At the DFT-PBEsol level, CeRu2As2 (I4/mmm) (at the lattice parameters of CeRu2P2) (remark: doubtful) shows an average DOS within approximately ±0.2 eV of the Fermi level of 0.941 states/eV per atom.
According to TASK, AgMnBi (P4/nmm) has a net spin moment of 0.00 Bohr magnetons per atom.
According to PBEsol+DMFT, CoPtCu5 (R3m) (under biaxial strain of +2.4% in the (0001) plane) has a long-time d-shell moment in the paramagnet (maximum over sites) of 1.334 Bohr magnetons, a largest unscreened (instantaneous) d-shell local moment of 1.786 Bohr magnetons and a mass enhancement factor of 3.396.
According to CHGNet 0.3.0 (machine-learned potential), TaNiPt (C2/m) (under an applied pressure of 1.5 GPa) has a cell volume per atom of 14.7 Å3/atom.
According to DFT-HSE06, AuCuGaAl (F-43m) has a cell volume per atom of 15.4 Å3/atom.
At the DFT-HSE06 level, V2MoNi (P4/mmm) (remark: doubtful: it includes the strain energy of another functional's geometry) shows an E_f of -0.01 eV/atom.
At the DFT-PBEsol level, Na3CaYTe4 (P-43m) shows an E_f of -0.95 eV/atom.
At the DFT-PBEsol level, Ti3Sn5 (Pmmm) (on the lattice of Ti3In5) shows an average distance from each atom to its closest neighbor of 2.891 Å and an average distance from the Sn site to its 12 nearest neighbors of 3.013 Å.
According to vdW-DF2, PuPt2Si2 (P4/nmm) (+1.5% biaxial strain in the (001) plane, other dimensions held) (remark: not the ground state) has an average DOS within approximately ±0.2 eV of the Fermi level of 1.539 states/eV per atom, a degree of spin polarisation around EF of 69.38 % and a maximum local spin moment of 5.105 Bohr magnetons.
At the DFT-r2SCAN level, TaPd5Zn4 (P4/mmm) shows a C33 of 202.3 GPa, a C44 of 94.37 GPa, an isotropic Poisson ratio (VRH) of 0.327, a polycrystalline longitudinal elastic wave velocity vl of 4.803 km/s, a polycrystalline shear wave velocity of 2.436 km/s and a ΘD (elastic) of 334.5 K.
According to DFT-PBEsol, Bi2S2Te (Immm) has a ΘD (elastic) of 146.8 K.
At the PET-OMAD-S (machine-learned potential) level, ordered Hf3Sn0.5Si0.5 (Pm-3) shows a K0 of 114 GPa.
According to DFT (LDA), V5CoSi2 (P-4m2) (+3.6% [110] uniaxial strain) has a theoretical bandgap energy of 0.00 eV.
At the SevenNet-0 (machine-learned potential) level, Ti2MoCu6 (P6/mmm) (under an applied pressure of 4.5 GPa) shows a cell volume per atom of 13.0 Å3/atom.
According to DFT-r2SCAN, Ga4Al2As3Sb3 (P3m1) (under biaxial strain of +1.5% in the (0001) plane) has a cell volume per atom of 26.5 Å3/atom.
According to DFT-r2SCAN, Co4Ni3Ag (P2/m) has a net spin moment of 1.18 Bohr magnetons per atom.
According to DFT-PBEsol, LaO2 (P42/mnm) (remark: doubtful: a missing or small moment may come from starting with too little spin, or none) has a theoretical bandgap energy of 0.00 eV.
At the HSE06+BSE level, RbAlS2 (Ama2) shows a median ħω of optical transitions of 6.787 eV.
At the PBEsol+D3(BJ) level, C3H6N6O5 (P21/c) (at 3 GPa) (remark: doubtful) shows a directionally averaged hole effective mass (harmonic mean) of 6.766 m₀.
At the DFT-PBEsol level, Ba2ZrPdO6 (Fm-3m) (remark: doubtful) shows a directionally averaged hole effective mass (harmonic mean) of 2.363 m₀.
According to DFT-r2SCAN, ordered In0.75Ga0.25As (I4/mmm) (under an applied pressure of 1.5 GPa) has a unit-cell parameter a of 5.580 Å, a c-axis length of 11.12 Å, a volumetric mass density of 6.844 g/cm^3, an average distance from each atom to its closest neighbor of 2.728 Å, a d_min(Ga–first shell) of 2.637 Å and a longest Ga–X distance (X = first-shell neighbor) of 2.790 Å.
At the DFT-PBEsol level, ordered Al0.5Ga0.5 (R-3m) (under biaxial strain of -0.5% in the (0001) plane) shows an average DOS within approximately ±0.2 eV of the Fermi level of 0.399 states/eV per atom and a mean magnitude of the group velocity on the Fermi surface of 14.07 10⁵ m/s.
According to SevenNet-0 (machine-learned potential), MgYCu2 (P6_3/mmc) has a cell volume per atom of 18.9 Å3/atom.
At the AM05 level, NaCl-type yttrium monosulfide shows an average DOS within approximately ±0.2 eV of the Fermi level of 0.432 states/eV per atom, a mean magnitude of the group velocity on the Fermi surface of 9.168 10⁵ m/s, a GH of 47.54 GPa, a Hill Young's modulus EH of 123.3 GPa, a C11 of 254.9 GPa and a C12 of 24.73 GPa. Experiment gives YS (Fm-3m) a shear modulus of 48.88 GPa (NaCl type, polycrystal), a Young's modulus of 125.5 GPa (single crystal, isotropic average of ultrasonic single-crystal elastic constants), a C11 of 250 GPa and a C12 of 20 GPa.
According to DFT-PBEsol, Co2NiPt2 (R3m) (at the lattice parameters of Co2NiAl2) has a net spin moment of 0.91 Bohr magnetons per atom.
According to DFT-HSE06, Ag2CoSnS4 (I-4) (under biaxial strain of +0.5% in the (001) plane) has a theoretical bandgap energy of 2.03 eV.
According to PET-MAD-S 1.6 (machine-learned potential), Sc7Ge2Te2 (Imm2) has an E_f of -0.93 eV/atom.
At the DFT-PBEsol level, ZrPd2Ge3 (I4/mmm) shows a theoretical bandgap energy of 0.00 eV.
According to MACE-MPA-0 (machine-learned potential), Ti2AuAl (I4/mmm) has a K0 of 140 GPa.
At the DFT (LDA) level, Ru7Al (I4/mmm) shows an average DOS within approximately ±0.2 eV of the Fermi level of 1.117 states/eV per atom.
According to DFT-r2SCAN, ZrMnZn3Hg (R3m) (+2.4% uniaxial strain along [0001], other dimensions held) has an average DOS within approximately ±0.2 eV of the Fermi level of 0.663 states/eV per atom, a degree of spin polarisation around EF of -27.79 % and a maximum local spin moment of 3.888 Bohr magnetons.
According to OFR2, SnZrMoS6 (P3m1) has an average DOS within approximately ±0.2 eV of the Fermi level of 0.231 states/eV per atom.